Calculated properties

Nb3Co3Ge2Si [P-62m, No. 189] by PBE (remark: doubtful: it includes the strain energy of another functional's geometry) → ΔEf -0.41 eV per atom
MgCdHf2O6 [R3, No. 146], +2.25% [0001]/[11-20] shear strain by PBEsol → mean nearest-neighbour distance 2.050 Å, minimum distance from Hf to its nearest neighbors 2.025 Å, largest Hf–ligand distance in the first coordination shell 2.153 Å
TiPt3SSe7 [Pm, No. 6], 2 GPa by r2SCAN+D3(BJ) → volume 20.2 Å³ per atom
orthorhombic MgSiN2 [Pna21], +2% biaxial strain in the (010) plane by r2SCAN → calculated direct gap Eg,dir 4.900 eV [measured: MgSiN2 (Pna21): smallest direct gap 6.35 eV (film, optical transmittance)]
HfTi3Se8 [P-4m2], at 1 GPa by LDA → unit cell dimension a 4.391 Å, unit-cell parameter c 12.71 Å, mass density 6.461 g/cc, mean nearest-neighbour distance 2.546 Å, average Ti-site bond length (8 nearest neighbors) 2.705 Å
Li4SiGeO6 [Cm, No. 8], uniaxial [001] strain of +2.4%, laterally clamped by vdW-DF2 → CBM effective mass 0.64 mₑ
PtV2P2Br2 [C2/m, No. 12] by SevenNet-l3i5 (machine-learned potential) → bulk elastic modulus 84 GPa
Sr2YInTe5 [Cmc21, No. 36] by PBE (remark: without LO-TO splitting) → highest Γ-point phonon frequency 196 1/cm
TaN [P63mc, No. 186] by r2SCAN → DOS within ~0.2 eV of EF 0.184 states/eV per atom, average Fermi velocity 2.756 10⁵ m/s, arithmetic mean of the Voigt and Reuss shear moduli 78.90 GPa, modulus of elasticity (Hill average) 215.2 GPa, elastic constant C11 345.6 GPa, elastic constant C12 173.0 GPa [measured: TaN (hcp): Young's modulus 575.6 GPa]
Cs2Cu2Br5I [Fmm2] by PET-OMat-S (machine-learned potential) (remark: without LO-TO splitting) → highest Γ-point phonon frequency 275 1/cm
ScIn7N8 [C2/m], -3% uniaxial strain along [001] by PET-OMat-S (machine-learned potential) → energy relative to the unstrained structure 8.952 meV per atom, axial stress under uniaxial loading (tensile positive) -7.648 GPa
CoAuAg2 [Pmm2, No. 25], same cell size and shape as IrAuAg2 by LAK → DOS within ~0.2 eV of EF 0.339 states/eV per atom, spin polarization near EF -31.07 %, maximum atom-resolved spin moment 2.215 Bohr magnetons
In4TeSeS2 [P3m1, No. 156] by PBE0 → calculated direct gap Eg,dir 1.659 eV
Mo2Se3S, sheet by MS2 (remark: doubtful: it includes the strain energy of another functional's geometry) → ΔEf -0.74 eV per atom
Ga4P2AsSb [R3m, No. 160], same cell size and shape as In4P2AsSb by PBE → mean nearest-neighbour distance 2.608 Å, average Ga-site bond length (4 nearest neighbors) 2.682 Å
ZrTaNb2N4 [P3m1] by PBEsol → DOS within ~0.2 eV of EF 0.268 states/eV per atom
TiCrCo2Sb2 [R3m], +1.5% uniaxial strain along [11-20] by SevenNet-0 (machine-learned potential) → energy relative to the unstrained structure 1.072 meV per atom, axial stress under uniaxial loading (tensile positive) 1.397 GPa
Al3InP4 [P-43m, No. 215] by GFN1-xTB (tight binding) → volume 22.6 Å³ per atom
FeRu [P4/mmm, No. 123], under uniaxial strain of -0.5% in the [100] direction by SevenNet-l3i5 (machine-learned potential) → volume 12.2 Å³ per atom
PdPtSi2 [P21/m], -1.5% uniaxial strain along [010] by PBEsol → largest Pt–ligand distance in the first coordination shell 2.916 Å, average lateral strain 0.608 %
WTi3C4 [R-3m, No. 166], -2% isotropic strain within the (0001) plane by PET-OMat-S (machine-learned potential) → volume 10.0 Å³ per atom
WMoS2Se2 [P-6m2], -1.5% biaxial strain in the (0001) plane by LDA (VWN) → calculated direct gap Eg,dir 0.916 eV [measured: WMoS2Se2 (alloy, P63/mmc): optical gap 1.74 eV (nanostructure, UV-Vis absorbance)]
moganite (SiO2) [C2/c, No. 15], under uniaxial strain of +1% in the [001] direction by r2SCAN → volume 12.8 Å³ per atom [measured: unstrained SiO2 (C2/c): volume 12.67 Å³/atom (298 K, diffraction)]
IrCu3Al8 [C222, No. 21], +3% isotropic strain within the (010) plane by PBE → DOS within ~0.4 eV of EF 0.400 states/eV per atom, average of the two in-plane principal stresses (tension taken as positive) 4.468 GPa